Q: What does DFT-PBEsol give for CdPbSSe (R3m) (biaxially strained by +1% in the (10-10) plane)?
A: The E_strain is 1.168 meV/atom and the mean in-plane normal stress in the tension-positive convention is 0.892 GPa.

Q: What does DFT-PBEsol give for an atomically thin sheet of S5SeW3 (uniaxial strain of +2.25% parallel to the shortest primitive vector) (remark: doubtful)?
A: The harmonic average of the effective mass of holes over crystal directions is 0.408 m_e.

Q: What does PBE0 give for ordered Sn0.2Si0.8C (I-4m2) (biaxially strained by -0.75% in the (001) plane)?
A: The calculated electronic band gap is 2.57 eV.

As measured, CuLaOSe (P4/nmm) has a volume of 18.19 Å³/atom (diffraction).
Q: What does DFT-r2SCAN give for CuLaOSe (P4/nmm)?
A: The mean atomic volume is 18.1 Å³ per atom.

Q: What does HSE06@PBE give for WMo3Te8 (P-6m2)?
A: The calculated minimum vertical band gap is 1.475 eV.

Q: What does DFT-PBE give for AsCa4O3Rb (P-6m2) (uniaxially strained by +1.6% along [0001])?
A: The calculated minimum vertical band gap is 1.715 eV.

Task: estimate the DFT (LDA) result for ordered Ge0.5Si0.5O2 (C2221) (biaxially strained by -1% in the (010) plane).
Answer: E_strain 0.409 meV/atom and mean in-plane normal stress in the tension-positive convention -0.491 GPa

Q: What does DFT-PBE give for HfO7RuSr3 (I4mm) (biaxially strained by +1.6% in the (001) plane)?
A: The relative change in the (001) interplanar spacing is -1.003 %.

Task: estimate the DFT-PBE result for Pb4SnTe5 (I4/mmm) (remark: without LO-TO splitting).
Answer: highest phonon wavenumber at q = 0 (without LO–TO splitting) 106 cm^-1

Task: estimate the DFT (LDA) result for GaTlY (P-62m).
Answer: electronic density of states near the Fermi level (within about 0.2 eV) 0.636 states/eV per atom

Task: estimate the DFT (LDA) result for 4H-Cu (P63/mmc) (+1.5% uniaxial strain along [11-20], other dimensions held).
Answer: lowest Γ-point phonon frequency excluding acoustic modes (imaginary reported as negative) 82.84 cm^-1

Q: What does BLYP give for an atomically thin sheet of PtS4Sn?
A: The harmonic average of the effective mass of holes over crystal directions is 0.541 m_e.

Task: estimate the DFT-PBE result for Al7As5P2 (R3m) (biaxially strained by +0.5% in the (0001) plane).
Answer: mean atomic volume 22.9 Å³ per atom

Q: What does PBE0 give for LiMnO2 (P2/c) (under 2 GPa)?
A: The calculated electronic band gap is 4.09 eV.

Task: estimate the MEAM (force field) result for Fe2Co3Ni3 (P-4m2) (-0.8% biaxial strain in the (001) plane).
Answer: E_strain 1.229 meV/atom and mean in-plane normal stress in the tension-positive convention -2.215 GPa

Task: estimate the DFT-PBE result for HgNSbTi (P3m1).
Answer: ΔHf 0.18 eV atom⁻¹

Q: What does DFT-HSE06 give for O5TiW (Pmc21)?
A: The calculated electronic band gap is 3.71 eV.

In experiments on F3Sc (Pm-3m), the refractive index is 1.401 (at 589 nm, only one index listed).
Q: What does DFT-PBE give for F3Sc (Pm-3m)?
A: The lowest Γ-point phonon frequency excluding acoustic modes (imaginary reported as negative) is 129.5 cm^-1, the average ε∞ is 2.230, the static refractive index n(0) averaged over directions is 1.493 and the signed birefringence (nε − nω) is 0.000.

Measurements on unstrained O3PdSr2 (Immm) find a volume of 15.10 Å³/atom (diffraction).
Task: estimate the PET-OMat-S (machine-learned potential) result for O3PdSr2 (Immm) (biaxially strained by +3.6% in the (001) plane).
Answer: mean atomic volume 16.4 Å³ per atom

Task: estimate the DFT-PBEsol result for CsCu2I3 (Cmcm) (+0.75% biaxial strain in the (010) plane).
Answer: electron effective mass 0.25 m_e

Q: What does DFT-PBEsol give for pyrochlore Ge2In2O7?
A: The electron effective mass is 0.19 m_e.

As measured, unstrained EuTiO3 (Pm-3m) has a volume of 11.91 Å³/atom (diffraction).
Task: estimate the DFT-PBEsol result for EuTiO3 (Pm-3m) (-1.2% biaxial strain in the (110) plane).
Answer: mean atomic volume 11.5 Å³ per atom

In experiments on PbPt3 (Pm-3m), the volume is 16.71 Å³/atom (diffraction).
Q: What does DFT-PBE give for L12 PbPt3?
A: The mean atomic volume is 17.6 Å³ per atom.

Q: What does MACE-MPA-0 (machine-learned potential) give for BaC2CdO6 (R-3m) (same cell size and shape as BaMgC2O6)?
A: The K0 is 109 GPa.

Task: estimate the PBE+D3(BJ) result for NbS7SeW3 (Pm) (+1.5% uniaxial deformation along [010], cell otherwise fixed).
Answer: mean nearest-neighbour (NN) spacing 2.424 Å, minimum first-shell distance around S 2.402 Å and distance from sulfur to the furthest atom in its first coordination sphere 2.456 Å

Q: What does DFT-PBEsol give for In2N7Sc5 (C2/m) (biaxially strained by -1.6% in the (010) plane)?
A: The lattice parameter along the a axis is 13.72 Å, the b lattice parameter is 3.235 Å, the lattice parameter c is 7.664 Å, the mass per unit volume is 5.813 g/cm3, the mean nearest-neighbour (NN) spacing is 2.204 Å and the minimum first-shell distance around Sc is 2.190 Å.

Measurements on GaP (phase not stated) find a smallest direct gap of 2.89 eV (4.2 K).
Q: What does DFT-PBE give for GaP (R-3m)?
A: The calculated minimum vertical band gap is 1.102 eV.

Task: estimate the DFT-r2SCAN result for HfW4NbC6 (P3m1).
Answer: mean atomic volume 10.9 Å³ per atom

Task: estimate the PBE+D4 result for Li2CdSiTe4 (I-4).
Answer: calculated minimum vertical band gap 1.708 eV

Q: What does revPBE+D3(BJ) give for ordered Ga0.8Al0.2P (Imm2) (biaxially strained by -2.4% in the (001) plane)?
A: The harmonic average of the effective mass of holes over crystal directions is 0.244 m_e.

Q: What does PBE+U give for Cd2NiO8V3 (P-1)?
A: The magnetic moment per atom is 0.50 μB per atom.

Q: What does rev-vdW-DF2 give for GeBr4 (P21/c)?
A: The calculated minimum vertical band gap is 2.699 eV.